Calculations on hexagonal SZn (+1.5% uniaxial strain along [1-100]) with GLLB-SC yield an electron band mass of 0.20 m0. As measured, unstrained SZn (P63mc) has an electron mass of 0.28 m_e (experimental value quoted from Madelung's 1992 compilation). With GFN1-xTB (tight binding), we obtain for Al2AsP [R3m] (remark: without LO-TO splitting) a highest optical phonon frequency at Γ of 392 cm^-1. Calculations on LiAlS2 [P3m1] (+1.5% biaxial strain in the (0001) plane) with PBEsol yield a lattice parameter a of 3.810 angstrom, a c of 6.312 angstrom, a volumetric mass density of 2.052 g/cm³, a nearest-neighbor distance averaged over all atoms of 2.239 angstrom, a smallest first-neighbour distance of sulfur of 2.133 angstrom and a first-shell S bond distance (max.) of 2.573 angstrom. Calculations on N4SiTi2 [Cc] with PBEsol yield a mean atomic volume of 11 Å^3/atom. Calculations on MoSSe [P-6m2] (-1.6% uniaxial strain along [1-100]) with PBE+D3(BJ) yield a minimum optical phonon frequency ω_min at the Γ point (imaginary modes negative) of 33.04 cm^-1. Calculations on HfO5W [Pm] with r2SCAN yield a computed minimum direct energy gap of 2.085 eV. With PBE, we obtain for Ge5N8Si [R-3m] (+2.25% biaxial strain in the (11-20) plane) a lattice parameter a of 5.914 angstrom, a c of 14.57 angstrom, a volumetric mass density of 5.769 g/cm³, a nearest-neighbor distance averaged over all atoms of 1.956 angstrom, a smallest first-neighbour distance of silicon of 1.952 angstrom and a first-shell Si bond distance (max.) of 1.968 angstrom. With SevenNet-l3i5 (machine-learned potential), we obtain for cubic CNb a GH of 167.0 GPa, a polycrystalline Young's modulus (Hill) of 421.9 GPa, a c11 of 652.4 GPa, a c12 of 119.2 GPa, a c44 of 120.9 GPa and a VRH Poisson's ratio of 0.263. Experimentally, it has a shear modulus of 167 GPa (average shear modulus), a Young's modulus of 580 GPa, a C11 of 620 GPa (rock salt, single crystal), a C12 of 200 GPa (rock salt, single crystal), a C44 of 150 GPa (rock salt, single crystal) and a Poisson's ratio of 0.227. With r2SCAN+D3(BJ), we obtain for α-BeCl2 (+1.2% biaxial strain in the (001) plane) a hole conductivity effective mass (directional harmonic mean) of 3.051 m0, a strain energy of 0.390 meV atom⁻¹ and an average in-plane stress (tensile positive) of 0.226 GPa. Calculations on BiCs2S6Ta [Fm-3m] (on the lattice of Cs2TaNbS6) with LDA yield an electronic density of states near the Fermi level (within about 0.2 eV) of 0.795 states/eV per atom. Calculations on W2MoN3 [P3m1] with PBE yield a lattice parameter a of 2.932 angstrom, a c of 19.16 angstrom, a volumetric mass density of 11.77 g/cm³ and a nearest-neighbor distance averaged over all atoms of 1.997 angstrom. Calculations on Ge4SiSn3 [P-43m] (+1.6% biaxial strain in the (001) plane, other dimensions held) with r2SCAN yield a computed Eg of 0.0 eV.